Calculated properties

SrBi2O6 (P-31m) by GW (G0W0 from PBEsol) -> calculated bandgap 2.54 eV; vs experiment: optical gap 1.93 eV (diffuse reflectance)
rock-salt ZrC (Fm-3m) by PW91 -> calculated bandgap 0.00 eV
tetragonal OsAl₂ (I4/mmm, no. 139), +0.5% biaxial strain in the (110) plane by PBEsol -> calculated bandgap 0.26 eV
cubic potassium tantalum oxide (KTaO₃) (Pm-3m, no. 221), -4.5% uniaxial strain along [001], other dimensions held by HSE06@PBE -> calculated bandgap 3.94 eV; vs experiment: unstrained KTaO3 (Pm-3m): band gap 3.4 eV
D022 NbPd₃ by LDA (VWN) -> calculated bandgap 0.00 eV
sulvanite Cu3NbSe4 (P-43m) by PBEsol -> calculated bandgap 1.33 eV; vs experiment: band gap 2.14 eV (powder, optical absorption)
3C-carborundum, at 10 GPa by GW (G0W0 from PBE) -> calculated bandgap 2.20 eV; vs experiment: SiC (beta, F-43m) at ambient pressure: band gap 2.4 eV
B1 strontium monotelluride by PBEsol -> calculated bandgap 1.55 eV; vs experiment: smallest direct gap 3.6 eV (optical spectroscopy)